Calculated properties

GGA-PBEsol predicts that RuCaBa₂Sb₃ [No. 1] (compare: mixture) has a GGA-PBEsol atomic volume of 31.65 Å^3/atom and a PBEsol formation enthalpy ΔH_f at 0 K of -0.795 eV/atom. GGA-PBEsol predicts that VMg₂O₄ [No. 8] (compare: mixture) has a GGA-PBEsol atomic volume of 10.45 Å^3/atom, a PBEsol formation enthalpy ΔH_f at 0 K of -2.516 eV/atom and a maximum atomic moment m_max at the PBEsol level of 0.81 μ_B. GGA-PBEsol predicts that ScGe (scandium monogermanide) [No. 63] (compare: elements) has a GGA-PBEsol atomic volume of 18.57 Å^3/atom and a PBEsol formation enthalpy ΔH_f at 0 K of -0.910 eV/atom. GGA-PBEsol predicts that OsTe2 [Pa-3] (compare: structure) has a GGA-PBEsol atomic volume of 21.77 Å^3/atom and a PBEsol formation enthalpy ΔH_f at 0 K of -0.097 eV/atom. When OsTe2 (Pa-3) is measured, the volume is 21.81 Å³/atom (diffraction). GGA-PBEsol predicts that Co₃Ti [No. 139] (compare: mixture) has a GGA-PBEsol atomic volume of 11.31 Å^3/atom, a PBEsol formation enthalpy ΔH_f at 0 K of -0.212 eV/atom and a maximum atomic moment m_max at the PBEsol level of 1.19 μ_B. In the lab, Co3Ti (Pm-3m) shows a volume of 11.80 Å³/atom (diffraction).